1. hexagonal MoNi3 [No. 194]: AM05 E_form -0.06 eV per atom
2. monoclinic LaFe2Si [No. 12]: optB88-vdW density of states N(E) averaged over approximately EF ± 0.4 eV 0.844 states/eV per atom, spin polarization ratio near the Fermi energy -11.01 %, largest on-site spin moment 1.451 Bohr magnetons
3. triclinic NbS2IBr [No. 2]: rVV10 (remark: doubtful) directionally averaged hole effective mass (harmonic mean) 1.775 mₑ
4. tetragonal MnAlSn [No. 107]: PET-OMat-S (machine-learned potential) E_form 0.04 eV per atom
5. monoclinic ordered Ba0.5Sr0.5Bi5 [No. 12]: r2SCAN (remark: doubtful: it relaxed to a cell whose proportions differ from the given one's by over 8%) B0 29 GPa
6. triclinic AuBr3 [No. 2], at 4.5 gigapascals: LDA calculated bandgap energy 0.00 eV
7. orthorhombic Cu2GeSSe2 [No. 36], +2.4% (010) biaxial strain: r2SCAN largest Se–ligand distance in the first coordination shell 2.467 angstrom, lattice strain perpendicular to the (010) planes -1.734 %
8. tetragonal TaTiCrRu [No. 99]: PBEsol elastic stiffness coefficient c12 154.1 GPa, elastic stiffness coefficient c13 140.1 GPa, elastic stiffness coefficient c33 403.7 GPa, elastic stiffness coefficient c44 74.64 GPa, largest on-site spin moment 0.282 Bohr magnetons, polycrystalline Poisson's ratio ν (Hill average) 0.319
9. tetragonal Ca2LaSc [No. 99]: HSE06 E_form 0.07 eV per atom
10. Ti2Rh4SiGe [Cmmm], -0.75% biaxial strain in the (001) plane: HISS average volume per atom 13.4 A^3/atom
11. tetragonal CaGa3Al [No. 107], at 4 gigapascals: HSE06 calculated bandgap energy 0.00 eV
12. trigonal K3Ta2PO9 [No. 164]: HSE06 calculated direct band gap 4.060 eV
13. tetragonal K2NaLiTe2 [No. 115]: PBEsol crystallographic density Dx 3.177 g/cm³, mean nearest-neighbour distance 3.161 angstrom, cell parameter a 4.887 angstrom, cell parameter along the c axis 7.951 angstrom, mean Te-site bond distance (CN = 4) 2.986 angstrom
14. tetragonal Hf2NbSb [No. 123]: r2SCAN (remark: without LO-TO splitting) highest optical phonon frequency at Γ 205 cm⁻¹
15. orthorhombic KNO2 [No. 44]: GAM average volume per atom 18.9 A^3/atom [experimental value: KNO2 (Cm): volume 18.41 Å³/atom (diffraction)]
16. rhombohedral KNa2Au3SbP [No. 160]: PET-OMAD-S (machine-learned potential) modulus of rigidity (Hill average) 12.62 GPa, Hill-averaged Young's modulus 33.35 GPa, highest zone-center phonon frequency of the computed cell 325.4 cm⁻¹, energy of mixing ΔE_mix (reference states: KNa2Au3P2 and KNa2Au3Sb2, both in space group R-3m) 8.659 meV per atom, polycrystalline Poisson's ratio ν (Hill average) 0.322, polycrystalline longitudinal sound velocity 2.601 km/s
17. cubic Lu2PtPd [No. 225]: PBEsol polycrystalline Poisson's ratio ν (Hill average) 0.342, polycrystalline longitudinal sound velocity 3.631 km/s, transverse sound velocity vt of the polycrystalline aggregate 1.779 km/s, Debye temperature from elastic wave velocities 221.3 K
18. Mg4ZnO5 [I4/m]: LDA (remark: without LO-TO splitting) highest optical phonon frequency at Γ 535 cm⁻¹
19. tetragonal Fe3RuCu2Al6 [No. 107]: PBEsol energy of mixing ΔE_mix (reference states: Fe2CuAl3 and Ru2CuAl3, both in space group P4/mmm) 12.01 meV per atom, polycrystalline Poisson's ratio ν (Hill average) 0.265, polycrystalline longitudinal sound velocity 6.893 km/s, transverse sound velocity vt of the polycrystalline aggregate 3.901 km/s, Debye temperature from elastic wave velocities 560.7 K
20. trigonal SnTi3CGe3 [No. 156]: r2SCAN density of states N(E) averaged over approximately EF ± 0.2 eV 0.614 states/eV per atom
21. tetragonal Mg2SnGeAs4 [No. 82]: WC lowest zone-center optical phonon frequency (negative if imaginary) 61.80 cm⁻¹
22. monoclinic Se2F [No. 12]: r²SCAN+D3(BJ) (remark: doubtful) cell parameter along the c axis 7.819 angstrom
23. trigonal In4Al2As3Bi3 [No. 156]: PBEsol calculated bandgap energy 0.00 eV
24. Ga5AlP6 [P3m1]: PET-OMAD-S+D3(BJ) (machine-learned potential) average volume per atom 19.6 A^3/atom
25. Ta3Ge4Si2 [C222]: PBEsol B0 176 GPa
26. rhombohedral CoPt [No. 166]: r2SCAN average volume per atom 13.4 A^3/atom [experimental value: CoPt (P4/mmm): volume 13.34 Å³/atom (diffraction)]
27. tetragonal V2MoIr [No. 123]: MACE-MPA-0 (machine-learned potential) (remark: without LO-TO splitting) highest optical phonon frequency at Γ 243 cm⁻¹
28. Mo2ZnC [P-6m2]: r2SCAN crystallographic density Dx 8.605 g/cm³, mean nearest-neighbour distance 2.317 angstrom, cell parameter a 2.876 angstrom, cell parameter along the c axis 7.255 angstrom, mean Zn-site bond distance (CN = 12) 2.836 angstrom
29. orthorhombic Cr4N [No. 65]: r2SCAN average volume per atom 10.3 A^3/atom
30. tetragonal HfZrSi [No. 129]: r²SCAN+rVV10 density of states N(E) averaged over approximately EF ± 0.2 eV 0.571 states/eV per atom
31. TiNiCuAl [F-43m], at 8 GPa: EAM (force field) (remark: without LO-TO splitting) highest optical phonon frequency at Γ 290 cm⁻¹
32. tetragonal Ti5AgAl4 [No. 123]: LDA E_form -0.35 eV per atom